Calculated properties

compound & space group & case & theory & remark & result & experiment \\
\hline
Ga2AlSb3 & P31m & Sn substituting for Al, 1 in 6 & HSE06 & doubtful & substitution energy 1.43 eV & - \\
La₂CoAl₈ & P4/mmm & neutral missing Al atom (site 3 of 3), 33-atom host supercell & vdW-DF-cx & - & density of states within about 0.4 eV of the Fermi level 0.427 states/eV per atom & - \\
Pd₂AsTe(010) slab & P2₁/c & slab thickness = 9.7 Å & HSE06 & - & computed band gap 0.00 eV & - \\
RbLiHgF₆(11-20) slab & P312 & slab thickness = 8.1 Å & HSE12s+SOC & - & computed smallest direct gap 0.524 eV & - \\
Be₂HgZnS₄ & Cm & neutral interstitial Li atom, 32-atom host supercell & rev-vdW-DF2 & - & computed widest gap near the Fermi level 1.170 eV; computed gap between filled and empty levels 0.000 eV & - \\
PtNi₃Al₄ & I4/mmm & neutral Ni antisite on the Pt site, 32 atoms per supercell, pure elements as reference & HSE06 & doubtful: it includes the strain energy of another functional's geometry & formation energy 0.91 eV & - \\
Rh₅Cu & C2/m & - & PBEsol & - & density of states within about 0.2 eV of the Fermi level 1.573 states/eV per atom & - \\
ullmannite-type IrSbSe & P2₁3 & Bi atom occupying a Sb lattice site, substituted fraction x = 1/8 & r2SCAN & - & computed widest gap near the Fermi level 1.238 eV; computed gap between filled and empty levels 1.238 eV & - \\
ZrTiPd(100) slab & P4/nmm & slab thickness = 7.9 Å & BEEF-vdW & - & surface energy 1.96 J/m² & - \\
CuAl₂Se₄(101) slab & I-42m & slab thickness = 14.3 Å & PBEsol & - & work function 5.74 eV & - \\
monoclinic GaTe & C2/m & - & PBE0@PBE & - & computed smallest direct gap 2.168 eV & band gap = 1.65 eV (room-temperature photoluminescence peak) \\
Pt₂Pd₃Cu(110) slab & P4/mmm & slab thickness = 7.8 Å & PBEsol & - & density of states within about 0.2 eV of the Fermi level 1.471 states/eV per atom & - \\
Sc5AuAl4 & P4/mmm & (101) surface, 9.9 Å film & r2SCAN & - & mean distance to the nearest neighbour 2.853 Å; distance between the film's outermost nuclei 9.058 Å; shortest distance between two atoms 2.772 Å & - \\
MgCN₂ & R-3m & - & RS-DDH & - & computed widest gap near the Fermi level 6.106 eV; computed gap between filled and empty levels 6.106 eV & - \\
CaPd2Au4 & I4/mmm & (101) surface, 12.7 Å film & HSE12s & doubtful: it includes the strain energy of another functional's geometry & surface energy 1.01 J/m² & - \\
HfGa₂ & Cmmm & neutral Hf antisite on the Ga site (site 3 of 3), 36-atom host supercell & r2SCAN & - & density of states within about 0.4 eV of the Fermi level 0.370 states/eV per atom & - \\
In₇As₄Sb₃ & R3 & Sn atom occupying an As lattice site (site 2 of 2), substituted fraction x = 1/8 & r2SCAN & - & lattice constant a 11.82 Å; lattice constant c 11.01 Å; mean distance from the doped site to its 4 nearest neighbours 2.773 Å; change in volume per atom 1.508 % & - \\
orthorhombic GeS & Pnma & free-standing 2D crystal, 4-layer-thick film & LDA & - & electron affinity 3.90 eV & GeS (Pnma): electron affinity = 4.11 eV (photoemission ionisation energy minus band gap) \\
YRh₂Sn & I4/mmm & In atom occupying a Sn lattice site, substituted fraction x = 1/8 & AM05 & doubtful: it includes the strain energy of another functional's geometry & substitution energy 0.20 eV & - \\
Ti₁₀PdSb₅ & C2 & neutral Pd antisite on the Ti site (6-fold site), 32 atoms per supercell, pure elements as reference & PET-MAD-S 1.6 (machine-learned potential) & - & formation energy 0.41 eV & - \\
Au₄Pd₃ & Immm & - & PBEsol & - & formation energy -0.09 eV per atom & - \\
Ni5Pd3B4 & Cm & - & optB88-vdW & doubtful: it includes the strain energy of another functional's geometry & energy of mixing from Pd2B and Ni2B in the Pnnm structure 74.22 meV/atom & - \\
Hf₄GeC₂P & P-6m2 & - & PBEsol & without LO-TO splitting & highest zone-center phonon 565 cm⁻¹ & - \\
Mo8Cr & I4/mmm & (100) surface, 9.3 Å film & r2SCAN & - & computed band gap 0.00 eV & - \\